Formula & Symmetry & Case & measured & Functional & Remark & Result \\
\hline
AgAlGeS4 & I-4 & +1% uniaxial strain along [001] & - & r²SCAN & - & energy at which optical absorption first reaches 10 per micrometre 3.113 eV; reflectivity at 589 nm 19.31 %; optical constant n at 589 nm 2.568; extinction coefficient at 589 nm 0.000; optical constant n at 193 nm 2.267; extinction coefficient at 193 nm 1.483 \\
Ge1 Hf4 S7 Se3 & P3m1 & - & - & SOGGA & - & computed energy gap 0.00 eV \\
C$_{6}$H$_{14}$N$_{2}$ & P2$_{1}$/c & +0.75% biaxial strain in the (001) plane & - & HSE06+D3 & - & computed energy gap 5.79 eV \\
C2 Cd1 V5 & Immm & - & - & PET-OMat-S (machine-learned potential) & - & Hill-averaged shear modulus G$_{H}$ 66.74 GPa; E$_{Hill}$ 178.2 GPa; Hill-averaged Poisson ratio 0.335; polycrystalline P-wave velocity 6.349 km s⁻¹; v$_{t}$ (polycrystal) 3.165 km s⁻¹; Debye temperature from elastic constants 459.4 K \\
TiNi4Al5 & P4/mmm & +2% biaxial strain in the (001) plane & - & GGA-PBEsol & - & reflectivity at 589 nm 49.45 %; optical constant n at 589 nm 2.436; extinction coefficient at 589 nm 2.733; optical constant n at 193 nm 1.595; extinction coefficient at 193 nm 2.334 \\
ZrHg2Sb & I-4m2 & - & - & r²SCAN & - & elastic tensor component C$_{13}$ 66.72 GPa; elastic tensor component C$_{33}$ 135.8 GPa; elastic tensor component C$_{44}$ 17.80 GPa; Hill-averaged Poisson ratio 0.366; polycrystalline P-wave velocity 3.337 km s⁻¹; v$_{t}$ (polycrystal) 1.534 km s⁻¹ \\
Mg1 Sc1 Sn6 & P4/mmm & - & - & LDA & doubtful & D(E) averaged from about 0.2 eV below to about 0.2 eV above E$_{F}$ 0.456 states/eV per atom \\
Fe1 Mg1 Sc2 & P4/mmm & +1% biaxial strain in the (001) plane & - & LDA & - & D(E) averaged from about 0.2 eV below to about 0.2 eV above E$_{F}$ 0.494 states/eV per atom; strain-induced change in total energy 1.016 meV/atom; average in-plane normal stress (+ tensile, − compressive) 1.158 GPa \\
Cd5 Hg3 Se6 Te2 & R3m & - & - & GGA-PBEsol & - & volume 29.8 Å³/atom \\
PtNiSi2 & Pm & +1.6% biaxial strain in the (001) plane, other dimensions held & - & GGA-PBEsol & - & D(E) averaged from about 0.4 eV below to about 0.4 eV above E$_{F}$ 0.286 states/eV per atom; strain-induced change in total energy 8.761 meV/atom; average in-plane normal stress (+ tensile, − compressive) 6.391 GPa \\
O5 P1 V1 & P4$_{2}$/mbc & +1% uniaxial strain along [001] & - & WC & - & computed direct band gap 1.871 eV \\
Ge1 Ni5 Pb1 & P4/mmm & - & - & HSEsol & without LO-TO splitting & ω$_{max}$(Γ) 311 cm-1 \\
Bi2 O10 P1 Ta1 & Fmmm & at 8 GPa & - & LDA & - & volume 11.9 Å³/atom \\
C6H14Te5 & C2 & at 3 GPa & - & HSE06+D3 & - & computed energy gap 2.82 eV \\
Ba1 N2 Si1 & I$\bar{4}$2d & - & Ba1 N2 Si1 (Cmce): volume 15.09 Å³/atom (150 K, diffraction) & HSE12 & - & volume 14.2 Å³/atom \\
V6SnPb & Pm-3 & - & - & MS-PBEl & - & volume 15.4 Å³/atom \\